We ran GLLB-SC on AlRbO₂ (space group Fd-3m, #227) and found that its me* is 0.44 m₀. We ran DFT-LDA on wurtzite AlN (space group P6₃mc, #186) and found that its mean atomic volume is 10 Å3/atom. In the lab, it shows a volume of 10.43 Å³/atom (diffraction). When Zr₂FeCuF₁₁ (space group C2/m, #12) is calculated with PBE+U, the lattice constant a is 9.092 angstrom, the length of lattice vector b is 6.946 angstrom, the c-axis lattice parameter is 7.879 angstrom and the interaxial angle β in the conventional cell is 116.9 degrees. When In2GaAlSe6 (space group R3) (+0.75% uniaxial strain along [0001]) is calculated with DFT (PBE), the computed Eg is 0.0 eV.